First-principles data

Q: What does PBEsol give for Cs2ClBr [P4mm] (remark: doubtful: it includes the strain energy of another functional's geometry)?
A: The formation energy per atom is -1.93 eV/atom.

Task: estimate the rev-vdW-DF2 result for Ni₁₁Ge₂Se₄ [No. 99].
Answer: density of states within about 0.4 eV of the Fermi energy 0.691 states/eV per atom

Q: What does MACE-MPA-0 (machine-learned potential) give for Fe₇Pd [No. 229]?
A: The bulk modulus B_0 is 183 GPa.

In the lab, unstrained TiO2 (P42/mnm) shows an electronic permittivity of 6.34 (average over crystal directions). In the lab, unstrained TiO2 (anatase, I41/amd) shows a refractive index of 2.554 (at 589 nm).
Q: What does PBEsol give for TiO₂ [No. 227] (-1.5% isotropic strain within the (110) plane)?
A: The relative permittivity ε_r (electronic contribution, averaged over directions) is 3.223 and the long-wavelength index of refraction (isotropic average) is 1.795.

Task: estimate the PBEsol result for SnHg₄SeTe₄ [No. 160].
Answer: density of states within about 0.2 eV of the Fermi energy 0.395 states/eV per atom

Q: What does WC give for SnGe3Si2N8 [Pm] (+2.4% uniaxial strain along [100])?
A: The effective mass of electrons is 0.31 m_0.

Task: estimate the PBEsol result for InGaAl₂O₆ [No. 155] (ordered, space group R32, 0% unlike pairs).
Answer: formation energy per atom -2.43 eV/atom

Q: What does LAK give for Ga₄PAs₃ [No. 8]?
A: The reciprocal of the direction-averaged inverse hole effective mass is 0.187 m_0.

Task: estimate the HSE06@PBE result for an isolated sheet of Sn₃S₅Se (remark: doubtful).
Answer: ionization potential (IP) 6.89 eV

Q: What does r2SCAN give for NaPt2 [Fd-3m] (on the lattice of NaAg2) (remark: doubtful)?
A: The density of states within about 0.2 eV of the Fermi energy is 0.469 states/eV per atom.

Task: estimate the PET-OMat-S (machine-learned potential) result for AgIn [No. 123] (relaxed from Cmmm).
Answer: formation energy per atom 0.00 eV/atom

Q: What does PBEsol give for Fe₂CoPtNi₈ [No. 38] (uniaxial strain ∥ [001]: -3.6%)?
A: The lattice parameter a is 3.607 Å, the b is 4.978 Å, the lattice parameter c is 14.43 Å, the crystallographic density D_x is 10.71 g/cm^3, the avg. NN distance r_NN is 2.367 Å and the d_min(Pt–first shell) is 2.464 Å.